* ordered NbAs0.4P0.6 in P-6m2: PET-OMat-S (machine-learned potential) shear modulus (VRH average) 108.0 GPa, Young's modulus E in the Hill approximation 268.7 GPa, elastic tensor component C11 250.7 GPa, elastic tensor component C12 111.0 GPa, elastic tensor component C13 123.2 GPa, elastic tensor component C33 391.6 GPa
* Ti3NbC4 in R-3m: GFN1-xTB (tight binding) shear modulus (VRH average) 146.7 GPa, Young's modulus E in the Hill approximation 371.4 GPa, elastic tensor component C11 464.1 GPa, elastic tensor component C12 160.7 GPa, elastic tensor component C13 178.1 GPa, elastic tensor component C33 419.6 GPa [experiment: Ti0.75Nb0.25C (alloy, Fm-3m): Young's modulus 497 GPa (nanoindentation)]
* AgCu2 in Fd-3m: PET-OMat-S (machine-learned potential) shear modulus (VRH average) 39.33 GPa, Young's modulus E in the Hill approximation 105.8 GPa, elastic tensor component C11 153.4 GPa, elastic tensor component C12 93.79 GPa, elastic tensor component C44 47.34 GPa, Poisson's ratio from the Hill-averaged bulk and shear moduli 0.345
* SnZn2Te3Se in Cm: PET-MAD-S 1.6 (machine-learned potential) shear modulus (VRH average) 20.33 GPa, Young's modulus E in the Hill approximation 51.25 GPa, highest Γ-point phonon frequency of the simulation cell 206.2 cm-1, enthalpy of mixing ΔH_mix from the P-42m end members Zn2SnSe4 and Zn2SnTe4 8.734 meV atom⁻¹, Poisson's ratio from the Hill-averaged bulk and shear moduli 0.260, vL (polycrystal) 3.375 km/s
* IrCo3GeSi3 in R3: PBEsol shear modulus (VRH average) 98.41 GPa, Young's modulus E in the Hill approximation 258.9 GPa, elastic tensor component C11 357.1 GPa, elastic tensor component C12 166.1 GPa, elastic tensor component C13 164.8 GPa, elastic tensor component C33 397.8 GPa
* In2BP3 in I-4m2: PET-OMat-S (machine-learned potential) shear modulus (VRH average) 38.09 GPa, Young's modulus E in the Hill approximation 98.45 GPa, elastic tensor component C11 129.3 GPa, elastic tensor component C12 38.14 GPa, elastic tensor component C13 60.25 GPa, elastic tensor component C33 141.1 GPa
* SnBaN in P42/mmc: MACE-MPA-0 (machine-learned potential) shear modulus (VRH average) 23.61 GPa, Young's modulus E in the Hill approximation 59.26 GPa, elastic tensor component C11 76.97 GPa, elastic tensor component C12 34.32 GPa, elastic tensor component C13 23.32 GPa, elastic tensor component C33 55.29 GPa
* Ni2Mn3 in P4/mmm: r2SCAN (remark: doubtful) shear modulus (VRH average) 76.27 GPa, Young's modulus E in the Hill approximation 189.4 GPa, elastic tensor component C11 194.4 GPa, elastic tensor component C12 82.32 GPa, elastic tensor component C13 97.84 GPa, elastic tensor component C33 157.7 GPa
* ordered La2Se2.75S0.25 in Pm: MACE-MPA-0+D3(BJ) (machine-learned potential) shear modulus (VRH average) 31.78 GPa, Young's modulus E in the Hill approximation 82.13 GPa, highest Γ-point phonon frequency of the simulation cell 233.2 cm-1, enthalpy of mixing ΔH_mix from the Pnma end members La2S3 and La2Se3 1.370 meV atom⁻¹, Poisson's ratio from the Hill-averaged bulk and shear moduli 0.292, vL (polycrystal) 4.189 km/s
* PbZnTe2 in P3m1: rVV10 shear modulus (VRH average) 10.22 GPa, Young's modulus E in the Hill approximation 26.89 GPa, elastic tensor component C11 53.99 GPa, elastic tensor component C12 22.78 GPa, elastic tensor component C13 13.22 GPa, elastic tensor component C33 28.48 GPa
* In2Au2ZrScMg2 in P-4m2: PET-OMat-S (machine-learned potential) shear modulus (VRH average) 24.30 GPa, Young's modulus E in the Hill approximation 66.21 GPa, elastic tensor component C11 126.4 GPa, elastic tensor component C12 40.81 GPa, elastic tensor component C13 72.68 GPa, elastic tensor component C33 94.77 GPa
* Sc2Ga3AlN6 in Cmmm: PET-OMAD-S (machine-learned potential) shear modulus (VRH average) 144.7 GPa, Young's modulus E in the Hill approximation 354.4 GPa, Poisson's ratio from the Hill-averaged bulk and shear moduli 0.224, vL (polycrystal) 8.451 km/s, transverse sound velocity vt of the polycrystalline aggregate 5.038 km/s, Debye characteristic temperature from elastic data 771.9 K
* ordered Hf0.5Ti0.5N in P-3m1: SevenNet-0 (machine-learned potential) shear modulus (VRH average) 118.5 GPa, Young's modulus E in the Hill approximation 311.3 GPa, elastic tensor component C11 417.2 GPa, elastic tensor component C12 205.0 GPa, elastic tensor component C13 186.7 GPa, elastic tensor component C33 532.7 GPa
* GaHg2NaS4 in I-42m: PET-OMat-S (machine-learned potential) shear modulus (VRH average) 12.82 GPa, Young's modulus E in the Hill approximation 35.03 GPa, elastic tensor component C11 61.65 GPa, elastic tensor component C12 38.37 GPa, elastic tensor component C13 39.53 GPa, elastic tensor component C33 44.16 GPa
* Ti2Ni3Al in P4/mmm: PET-OMat-S (machine-learned potential) shear modulus (VRH average) 29.30 GPa, Young's modulus E in the Hill approximation 82.58 GPa, elastic tensor component C11 156.0 GPa, elastic tensor component C12 147.2 GPa, elastic tensor component C13 145.4 GPa, elastic tensor component C33 187.2 GPa
* ordered Cd1.5Hg0.5MnTe3 in P3m1: PBEsol (remark: not the ground state) shear modulus (VRH average) 12.88 GPa, Young's modulus E in the Hill approximation 35.06 GPa, elastic tensor component C11 64.31 GPa, elastic tensor component C12 35.18 GPa, elastic tensor component C13 29.08 GPa, elastic tensor component C33 63.76 GPa
* MgSnN2 (magnesium tin nitride) in P3m1: LDA shear modulus (VRH average) 60.01 GPa, Young's modulus E in the Hill approximation 156.2 GPa, elastic tensor component C11 231.0 GPa, elastic tensor component C12 100.8 GPa, elastic tensor component C13 77.93 GPa, elastic tensor component C33 209.6 GPa
* V3Ta2WC3 in P3m1: PET-OMat-S (machine-learned potential) shear modulus (VRH average) 109.0 GPa, Young's modulus E in the Hill approximation 283.8 GPa, elastic tensor component C11 436.5 GPa, elastic tensor component C12 130.9 GPa, elastic tensor component C13 148.1 GPa, elastic tensor component C33 422.7 GPa
* Ga2Mn4VTa in I4/mmm: PET-OMat-S (machine-learned potential) shear modulus (VRH average) 88.71 GPa, Young's modulus E in the Hill approximation 221.2 GPa, highest Γ-point phonon frequency of the simulation cell 288.7 cm-1, Poisson's ratio from the Hill-averaged bulk and shear moduli 0.247, vL (polycrystal) 5.320 km/s, transverse sound velocity vt of the polycrystalline aggregate 3.084 km/s
* Na2SiTeO6 in R3: PBEsol shear modulus (VRH average) 50.15 GPa, Young's modulus E in the Hill approximation 127.5 GPa, elastic tensor component C11 256.1 GPa, elastic tensor component C12 98.95 GPa, elastic tensor component C13 27.11 GPa
* HgInPSe in R3m: PET-MAD-S 1.6 (machine-learned potential) shear modulus (VRH average) 22.27 GPa, Young's modulus E in the Hill approximation 59.11 GPa, elastic tensor component C11 88.76 GPa, elastic tensor component C12 39.32 GPa, elastic tensor component C13 36.62 GPa, elastic tensor component C33 113.2 GPa
* In3PAs2 in Cmc21: PET-OMat-S (machine-learned potential) shear modulus (VRH average) 27.05 GPa, Young's modulus E in the Hill approximation 68.91 GPa, Poisson's ratio from the Hill-averaged bulk and shear moduli 0.274, empirical-model Hv 4.085 GPa, vL (polycrystal) 4.129 km/s, transverse sound velocity vt of the polycrystalline aggregate 2.305 km/s
* ordered Hg0.5Zn0.5S in Pmn21: PBEsol shear modulus (VRH average) 23.56 GPa, Young's modulus E in the Hill approximation 63.34 GPa, Poisson's ratio from the Hill-averaged bulk and shear moduli 0.344, vL (polycrystal) 3.990 km/s, transverse sound velocity vt of the polycrystalline aggregate 1.945 km/s
* Hf2LaKO6 in P4/mmm: PBEsol shear modulus (VRH average) 95.78 GPa, Young's modulus E in the Hill approximation 243.2 GPa, elastic tensor component C11 339.6 GPa, elastic tensor component C12 69.94 GPa, elastic tensor component C13 99.50 GPa